With DFT-r2SCAN, we obtain for FRb3Te (No. 221) (+2% isotropic strain within the (001) plane) a volume of 35 Å³ per atom.
With DFT (LDA), we obtain for Al2RuW (No. 123) a volume of 14 Å³ per atom.
Calculations on Ge2SSe2Sn2Te (No. 6) with r2SCAN+rVV10 yield a volume of 26 Å³ per atom.
With DFT (LDA), we obtain for Al3AsInP3 (No. 25) (+0.75% isotropic strain within the (001) plane) a volume of 22 Å³ per atom.
Calculations on CGe2Si (No. 115) (at 3 GPa) with SOGGA11 yield a volume of 16 Å³ per atom.
With PET-OMAD-S (machine-learned potential), we obtain for CaCl2 (Pbcn) a volume of 27 Å³ per atom. As measured, CaCl2 (Pnnm) has a volume of 28.09 Å³/atom (diffraction).
With DFT-HSE06, we obtain for AlMnNiRu (No. 216) a volume of 13 Å³ per atom.
Calculations on Ba2MgP2 (No. 36) with PET-MAD-S 1.6+D3(BJ) (machine-learned potential) yield a volume of 30 Å³ per atom.
Calculations on CGe2Sn (No. 160) (at 4 GPa) with vdW-DF-cx yield a volume of 19 Å³ per atom.
Calculations on InGa7Se6S2 (P3m1) (at 1 GPa) with r2SCAN+D3(BJ) yield a volume of 24 Å³ per atom.
Calculations on SSc4 (No. 166) with DFT-r2SCAN yield a volume of 23 Å³ per atom.
Calculations on Cd3Nd (No. 225) with HSE12 (remark: not the ground state) yield a volume of 26 Å³ per atom.
With DFT-HSE06, we obtain for CHf3N3Zr (No. 47) a volume of 12 Å³ per atom.
Calculations on SrV2PdO8 (P-3) with r2SCAN+D3(BJ) yield a volume of 13 Å³ per atom.
With DFT-r2SCAN, we obtain for L12 Pd3Sn (No. 221) a volume of 16 Å³ per atom. In the lab, it shows a volume of 15.71 Å³/atom (diffraction).
With DFT-PBEsol, we obtain for Mo2Nb5V (No. 5) a volume of 16 Å³ per atom.
With DFT-HSE06, we obtain for MnPtNi4 (Cmmm) (-0.75% uniaxial strain along [100]) a volume of 13 Å³ per atom.
With DFT-PBEsol, we obtain for Ba2N2Ru (No. 139) a volume of 22 Å³ per atom.
With SevenNet-l3i5 (machine-learned potential), we obtain for GaIr2Sc (No. 225) a volume of 15 Å³ per atom.
Calculations on InCuOS (R-3m) with MACE-MPA-0 (machine-learned potential) yield a volume of 15 Å³ per atom.
Calculations on BeZn2Ge3As6 (C2) with optPBE-vdW yield a volume of 23 Å³ per atom.
With optPBE-vdW, we obtain for Ca2InO6Sb (No. 12) (+1.6% isotropic strain within the (100) plane) a volume of 13 Å³ per atom.
With vdW-DF3-opt1, we obtain for Ta10VMo (C2/m) a volume of 17 Å³ per atom.
With DFT-PBEsol, we obtain for Ge4SeSn2Te5 (No. 156) a volume of 27 Å³ per atom.
With rSCAN, we obtain for N3NbRuZr (No. 182) a volume of 11 Å³ per atom.
Calculations on Pd7Te (No. 225) with DFT-PBEsol yield a volume of 15 Å³ per atom.
With PET-MAD-S 1.6 (machine-learned potential), we obtain for zircon lutetium orthovanadate (+2% [110] uniaxial strain) a volume of 13 Å³ per atom. Experiment gives unstrained LuVO4 (I41/amd) a volume of 12.80 Å³/atom (298 K, diffraction).
Calculations on Ag3Pd3Sn2 (No. 187) with SevenNet-l3i5 (machine-learned potential) yield a volume of 18 Å³ per atom.
Calculations on TeTi2 (No. 194) with optB86b-vdW yield a volume of 20 Å³ per atom.
With PET-OMat-S+D3(BJ) (machine-learned potential), we obtain for ordered SrS0.5Se0.5 (No. 123) a volume of 28 Å³ per atom.
With PET-OMat-S (machine-learned potential), we obtain for HgS3SeZn3 (No. 25) a volume of 23 Å³ per atom.
With DFT-HSE06, we obtain for CsBrF6 (R-3m) (+0.75% biaxial strain in the (11-20) plane) a volume of 21 Å³ per atom. In experiments on unstrained CsBrF6 (R-3), the volume is 17.48 Å³/atom (diffraction).